Mg4Nb2O9 (P-3c1, trigonal), r2SCAN-D4 optimized structure by r²SCAN (remark: of the electrons alone, at long wavelengths) → refractive index 1.95, birefringence 0.0202
KTaO3 (Pm-3m), on the r2SCAN structure by r²SCAN with independent particles and HSE06's gap, at 589 nm → refractive index 2.18, birefringence 0.000 [expt.: refractive index 2.24 (cubic perovskite, single crystal, paraelectric phase)]
ZrO2 (P42/nmc), on the r2SCAN structure by r²SCAN with independent particles and r²SCAN's gap, at long wavelengths → refractive index 2.26, birefringence 0.117 [expt.: ZrO2 (phase not stated): size of the birefringence 0.07; ZrO2 (tetragonal, P42/nmc): refractive index 2.05 (film, visible region, approximate)]
triclinic ZnMoO4 by r²SCAN0 (remark: of the electrons alone, at long wavelengths) → refractive index 1.79, birefringence 0.0459
LiCuVO4 (Imma, orthorhombic) by revPBE+D3 (remark: of the electrons alone, at long wavelengths) → refractive index 2.63, birefringence 0.601
α-Bi2O2(SeO3) (Aem2, orthorhombic) by HSE06+D3 (remark: of the electrons alone, at long wavelengths) → refractive index 2.12, birefringence 0.106
KCl by BLYP (remark: of the electrons alone, at long wavelengths) → refractive index 1.49, birefringence 0.000 [expt.: refractive index 1.45 (at 10600 nm)]
sillenite Bi12GeO20 by r²SCANh (remark: of the electrons alone, at long wavelengths) → refractive index 2.32, birefringence 0.000 [expt.: refractive index 2.55]
zinc-blende ZnS (F-43m) by revPBE+D3 (remark: of the electrons alone, at long wavelengths) → refractive index 2.41, birefringence 0.000 [expt.: refractive index 2.25 (zincblende, at 10600 nm); ZnS (wurtzite, P63mc): size of the birefringence 0.004 (single crystal, at 1400 nm)]
BaNiF4 (Cmc2_1, orthorhombic) by LDA (remark: of the electrons alone, at long wavelengths) → refractive index 2.01, birefringence 0.491
Na2MoO4 (Fd-3m) by RPBE (remark: of the electrons alone, at long wavelengths) → refractive index 1.66, birefringence 0.000 [expt.: refractive index 1.714]
rutile SnO2 (P42/mnm), on the r2SCAN structure by r²SCAN with spin-orbit coupling, by independent particles and with the shift to HSE06's gap, at 589 nm → refractive index 1.98, birefringence 0.0737 [expt.: refractive index 1.996 (tetragonal, at 589 nm), size of the birefringence 0.097 (cassiterite (rutile), at 589 nm)]
monoclinic Ga2O3, at the r2SCAN geometry by PBEsol (remark: on the structure from r²SCAN, of the electrons alone, at long wavelengths) → refractive index 2.04, birefringence 0.0274 [expt.: refractive index 1.93]
monoclinic SmNbO4 by r²SCAN0 (remark: of the electrons alone, at long wavelengths) → refractive index 2.01, birefringence 0.0957
TbFeO3 (Pnma, orthorhombic) by PBEsol+U (remark: of the electrons alone, at long wavelengths, on the crystal relaxed again in that, with a U of 3.5 eV on Fe) → refractive index 2.54, birefringence 0.0748
C-type Sc2O3 by r²SCAN0 (remark: of the electrons alone, at long wavelengths) → refractive index 1.94, birefringence 0.000 [expt.: refractive index 1.9943 (single crystal, at 589.3 nm, small-prism refractometry)]